Calculated properties

L10 NiFe by PBEsol => atomic volume 10.8 A^3/atom [expt.: volume = 11.49 Å³/atom (diffraction)]
HfTi3O8 in Pm, -1% biaxial strain in the (001) plane by GFN1-xTB (tight binding) (remark: doubtful: it relaxed to a cell whose proportions differ from the given one's by over 8%) => atomic volume 15.9 A^3/atom
Rb₂InAlSe₄ in I4̄2m, No. 121 by PET-OMat-S (machine-learned potential) => atomic volume 31.0 A^3/atom
Hg₄SnSeTe₄ in R3m, No. 160 by PET-OMAD-S (machine-learned potential) => atomic volume 26.8 A^3/atom
Li₂Ta₂O₃Te₃ in R3, No. 146 by MACE-MPA-0 (machine-learned potential) => atomic volume 19.7 A^3/atom
SiO2 in P6222, +2% biaxial strain in the (0001) plane by non-SCC DFTB (tight binding) => atomic volume 13.2 A^3/atom [expt.: unstrained SiO2 (P6222): volume = 13.23 Å³/atom (diffraction)]
thortveitite-type magnesium pyroarsenate, -2% biaxial strain in the (001) plane by SevenNet-0 (machine-learned potential) => atomic volume 12.0 A^3/atom [expt.: unstrained Mg2As2O7 (C2/m): volume = 11.77 Å³/atom (diffraction)]
AgGa₂ in R3̄m, No. 166 by PBE => atomic volume 18.3 A^3/atom
beta-manganese pyrovanadate in C2/m, No. 12, +1.2% uniaxial strain along [010] by vdW-DF => atomic volume 13.2 A^3/atom [expt.: unstrained Mn2V2O7 (C2/m): volume = 12.85 Å³/atom (diffraction)]
Hf₂ZrTiN₄ in Cmmm, No. 65 by PBE => atomic volume 11.3 A^3/atom
Pt in Fm-3m by GFN1-xTB (tight binding) => atomic volume 17.3 A^3/atom [expt.: volume = 15.09 Å³/atom (diffraction)]
KCl (potassium chloride) in Fm3̄m, No. 225, at 3 GPa by r2SCAN+D3(BJ) => atomic volume 27.2 A^3/atom [expt.: KCl (Fm-3m) at ambient pressure: volume = 31.15 Å³/atom (diffraction)]
ZnHgTe₂ in P4̄m2, No. 115, +1.5% biaxial strain in the (001) plane by WC => atomic volume 31.3 A^3/atom
orthorhombic palladium monogermanide by PBE => atomic volume 16.6 A^3/atom [expt.: volume = 15.75 Å³/atom (diffraction)]
InGaO₃ in R3̄c, No. 167 by r2SCAN+D3(BJ) => atomic volume 10.6 A^3/atom [expt.: InGaO3 (P63/mmc): volume = 11.42 Å³/atom (diffraction)]
ScPb₂TaO₆ in Pmm2, No. 25 by CHGNet 0.3.0 (machine-learned potential) => atomic volume 14.2 A^3/atom
BaSrZr₂O₆ in P4/mmm, No. 123, at 4.5 GPa by rigid-ion Morse (force field) => atomic volume 14.2 A^3/atom
GaY₂BN₄ in Cm, No. 8 by PET-OMat-S (machine-learned potential) => atomic volume 16.3 A^3/atom
cubic scandium nitride by PBE => atomic volume 11.5 A^3/atom [expt.: volume = 10.94 Å³/atom (diffraction)]
Co₃NiSi₈ in Cmmm, No. 65, -1% uniaxial strain along [100] by PBE => atomic volume 12.8 A^3/atom
MoTiTe₄ in P4/mmm, No. 123 by PBEsol => atomic volume 24.9 A^3/atom
Ta₃Nb₄N₇ in I4/mmm, No. 139, -1% biaxial strain in the (001) plane by MACE-MPA-0 (machine-learned potential) => atomic volume 10.9 A^3/atom
GeSi₃O₈ in Pmmm, No. 47, at 5 GPa by LDA => atomic volume 8.0 A^3/atom
Li₂NbBiO₆ in R3̄, No. 148 by PBE => atomic volume 11.6 A^3/atom